formula; space group; method; remark; Pugh's ratio B/G; vl [km/s]; shear wave velocity [km/s]; mean acoustic wave velocity [km/s]; θD [K]; minimum phonon thermal conductivity [W/(m·K)]; measured
CoVO4; Cmcm; r²SCAN+U; -; 1.66; 6.97; 4.03; 4.47; 605; 1.7; -
Nb5Al3B; P63/mcm; r²SCAN; metallic, and in good metals electrons carry most of the heat; 1.47; 7.11; 4.25; 4.71; 557; 1.4; -
Ca3Pd8In; R3m, No. 160; r²SCAN; metallic, and in good metals electrons carry most of the heat; 2.89; 4.43; 2.16; 2.42; 273; 0.70; -
Sc6SbAs2Se3; C2/m; r²SCAN; metallic, and in good metals electrons carry most of the heat; 1.54; 5.52; 3.26; 3.61; 387; 0.87; -
Tm2Ni2Al; Immm, No. 71; r²SCAN; metallic, and in good metals electrons carry most of the heat; 2.44; 4.22; 2.17; 2.43; 277; 0.70; -
HfPt6Ag; P4/mmm, No. 123; r²SCAN; metallic, and in good metals electrons carry most of the heat; 2.91; 4.20; 2.04; 2.29; 271; 0.73; -
Y2RhIr3P4; P-4m2, No. 115; r²SCAN; metallic, and in good metals electrons carry most of the heat; 2.93; 5.28; 2.56; 2.87; 339; 0.91; -
MgB2O4; C2/c; r²SCAN; -; 1.63; 9.51; 5.52; 6.13; 919; 2.9; -
Gd2CoGe2; C2/m, No. 12; r²SCAN; metallic, and in good metals electrons carry most of the heat; 1.41; 4.40; 2.66; 2.94; 320; 0.72; -
FeCu3Zn4; P4/mmm, No. 123; r²SCAN; metallic, and in good metals electrons carry most of the heat; 2.83; 4.83; 2.37; 2.66; 341; 0.99; -
BiPt3O6; Cmmm, No. 65; r²SCAN; metallic, and in good metals electrons carry most of the heat; 3.57; 4.94; 2.23; 2.51; 321; 0.96; -
PdIr5S8; F-43m, No. 216; r²SCAN; metallic, and in good metals electrons carry most of the heat; 4.80; 4.60; 1.86; 2.11; 243; 0.69; -
MnPt9Zn2; P4/mmm, No. 123; r²SCAN; metallic, and in good metals electrons carry most of the heat; 2.90; 4.33; 2.10; 2.36; 286; 0.79; -
Pd2CuZn; Fm-3m, No. 225; r²SCAN; metallic, and in good metals electrons carry most of the heat; 2.74; 4.90; 2.43; 2.72; 340; 0.96; -
LaMg2NbN4; Pmn21; r²SCAN; -; 2.68; 6.06; 3.02; 3.39; 409; 1.1; -
Ti2CrB2; P4/mbm, No. 127; r²SCAN; metallic, and in good metals electrons carry most of the heat; 1.16; 9.27; 5.87; 6.46; 871; 2.4; -
TaS5; P21/m; r²SCAN+rVV10; metallic, and in good metals electrons carry most of the heat; 1.86; 3.61; 2.02; 2.25; 241; 0.55; -
C12H17NO4S; P21, No. 4; r²SCAN+rVV10; -; 2.29; 3.60; 1.89; 2.12; 303; 0.95; -
Rh2NiGa; P4/mmm, No. 123; r²SCAN; metallic, and in good metals electrons carry most of the heat; 2.31; 5.68; 2.98; 3.33; 422; 1.2; -
half-Heusler ZrCoSb; F-43m, No. 216; r²SCAN; -; 1.70; 5.68; 3.26; 3.62; 407; 0.97; longitudinal speed of sound = 5.623 km/s, transverse speed of sound = 3.123 km/s (polycrystal, 96% dense, ultrasonic pulse-echo), mean speed of sound = 3.474 km/s (polycrystal, 96% dense, ultrasonic pulse-echo), Debye temperature = 399 K (from elastic constants, from measured speeds of sound)
CaTe2O5; Pbcn; r²SCAN; -; 2.11; 4.04; 2.18; 2.43; 279; 0.69; -
Sc8CuGa2; C2/m, No. 12; r²SCAN; metallic, and in good metals electrons carry most of the heat; 2.11; 5.26; 2.84; 3.17; 340; 0.79; -
Gd2WO6; C2/c; r²SCAN; -; 2.29; 4.87; 2.56; 2.86; 360; 1.0; -
La2In3Si2; C2/m, No. 12; r²SCAN; metallic, and in good metals electrons carry most of the heat; 1.54; 4.26; 2.51; 2.78; 284; 0.61; -
La3AuAl3Sn2; P-62m, No. 189; r²SCAN; metallic, and in good metals electrons carry most of the heat; 2.69; 3.82; 1.91; 2.14; 216; 0.49; -
CaNbRh2; P4/mmm, No. 123; r²SCAN; metallic, and in good metals electrons carry most of the heat; 2.60; 4.76; 2.40; 2.69; 304; 0.76; -
V5CrFe4; P4/mmm, No. 123; r²SCAN; metallic, and in good metals electrons carry most of the heat; 1.10; 5.91; 3.79; 4.16; 530; 1.4; -
SrHfSb2; R-3m; r²SCAN+rVV10; metallic, and in good metals electrons carry most of the heat; 1.69; 3.84; 2.21; 2.46; 236; 0.48; -
Sc5Bi3S; P63/mcm; r²SCAN; metallic, and in good metals electrons carry most of the heat; 1.75; 4.27; 2.43; 2.70; 285; 0.64; -
ferrobustamite (Ca5FeSi6O18); -; r²SCAN+U; -; 2.05; 7.53; 4.09; 4.57; 581; 1.6; -
YMg3Ag4; P4/mmm, No. 123; r²SCAN; metallic, and in good metals electrons carry most of the heat; 2.41; 4.15; 2.15; 2.40; 265; 0.64; -
Y4Ni2GaGe4; C2/m, No. 12; r²SCAN; metallic, and in good metals electrons carry most of the heat; 1.61; 5.20; 3.03; 3.36; 373; 0.87; -